Simulation summary

| Compound | Symmetry | Case | Functional | Remark | Result | experiment |
|---|---|---|---|---|---|---|
| hexagonal HfWN₂ | P6̄m2 | - | GGA-PBE | - | cell volume per atom 11.0 Å³ per atom | - |
| SnMgO₂ | - | atomically thin sheet | PBE+SOC | - | calculated band gap E_g 2.75 eV | - |
| FePdNiPt | P4/mmm | +2.4% biaxial strain in the (001) plane, other dimensions held | MACE-MPA-0 (machine-learned potential) | - | strain energy 20.36 meV atom⁻¹; average of the two in-plane principal stresses (tension taken as positive) 9.266 GPa | - |
| wurtzite InP | P63mc | -1% biaxial strain in the (0001) plane | GFN1-xTB (tight binding) | - | cell volume per atom 26.4 Å³ per atom | unstrained InP (F-43m): volume = 25.41 Å³/atom (diffraction) |
| PtS₂ | - | atomically thin sheet, biaxial strain ε_∥ = +4.8% | LDA | - | lowest zone-center optical phonon frequency (negative if imaginary) 286.2 cm^-1 | - |
| monoclinic Pt₃NiGe₂Si₂ | Pm | biaxial ε_∥ = -4.5%, (001) plane | LDA | - | near-Fermi-level density of states (DOS, window half-width ≈ 0.2 eV) 0.332 states/eV per atom | - |
| TiMn4Al8 | I4/mmm | - | LDA | - | near-Fermi-level density of states (DOS, window half-width ≈ 0.4 eV) 0.759 states/eV per atom | - |
| tetragonal Pb₂CuTeO₆ | I4/m | biaxial ε_∥ = -1%, (001) plane | SevenNet-l3i5 (machine-learned potential) | - | cell volume per atom 13.2 Å³ per atom | - |
| ThAl2 | P6/mmm | - | r²SCAN+rVV10 | - | cell volume per atom 23.3 Å³ per atom | volume = 23.13 Å³/atom (diffraction) |
| CdI2-type FeBr₂ | - | - | r²SCAN | - | near-Fermi-level density of states (DOS, window half-width ≈ 0.2 eV) 0.778 states/eV per atom; ⟨v_F⟩ 1.633 10⁵ m/s; spin polarisation of the electronic states near the Fermi level -100 %; maximum site-projected spin moment 3.487 μB | ordered moment = 4.2 μB (for Fe, 4.2 K) |
| hexagonal ScMn₆Ge₆ | P6/mmm | +1% strain applied along the [11̄00] axis | GGA-PBE | - | magnetic moment 0.90 μ_B/atom | - |
| monoclinic Sn₂PbSiGe₄ | Pm | - | LDA | - | ΔE_f 0.16 eV atom⁻¹ | - |
| Pt | Fm-3m | - | GGA-PBEsol | - | bulk modulus 291 GPa | bulk modulus = 275.3 GPa |
| trigonal Pt₃S₂Se₄ | P3̄m1 | +0.75% strain applied along the [112̄0] axis | PBE+D3(BJ) | - | cell volume per atom 19.0 Å³ per atom | - |
| beta-Si₃N₄ | - | - | GFN1-xTB (tight binding) | - | cell volume per atom 11.3 Å³ per atom | volume = 10.40 Å³/atom (295 K, diffraction) |
| ZnV2O6 | C2/m | +1.6% biaxial strain in the (100) plane | SevenNet-0 (machine-learned potential) | - | strain energy 3.819 meV atom⁻¹; average of the two in-plane principal stresses (tension taken as positive) 2.830 GPa | - |
| In4P3N | P-43m | - | rVV10 | - | calculated band gap E_g 0.00 eV | - |
| RbK7Mn2O6 | C2/m | - | r²SCAN | - | maximum site-projected spin moment 4.240 μB | - |
| trigonal LiNiO₆Cl | P312 | biaxial ε_∥ = +2%, (112̄0) plane | GGA-PBE | - | strain component in the direction normal to (112̄0) -0.741 % | - |
| cubic ordered Al₀.₇₅In₀.₂₅ | Pm3̄m | biaxial ε_∥ = -0.75%, (111) plane | MACE-MPA-0 (machine-learned potential) | without LO-TO splitting | ω_max(Γ) 225 cm^-1 | - |
| tetragonal PbCaTi₂O₆ | I4̄2m | - | SevenNet-0 (machine-learned potential) | - | cell volume per atom 12.0 Å³ per atom | - |
| tetragonal ordered Mg₀.₅Zn₀.₅Cu₃ | P4/mmm | biaxial ε_∥ = -0.8%, (110) plane | CHGNet 0.3.0 (machine-learned potential) | - | strain energy 0.709 meV atom⁻¹; average of the two in-plane principal stresses (tension taken as positive) -1.083 GPa | - |
| rocksalt SiC | Fm3̄m | - | r²SCAN | - | near-Fermi-level density of states (DOS, window half-width ≈ 0.2 eV) 0.139 states/eV per atom | - |
| orthorhombic ordered PbS₀.₇₅Se₀.₂₅ | Pmmm | - | r²SCAN | - | cell volume per atom 27.4 Å³ per atom | - |